DFT results

barium fluoride (P4/nmm) by r2SCAN meta-GGA -> V/N 18.1 Å³/atom; vs experiment: BaF2 (Fm-3m): volume 19.86 Å³/atom (diffraction)
Cs3Rb3Au2(N3)4 (C2/m) by r²SCAN+rVV10 -> V/N 22.0 Å³/atom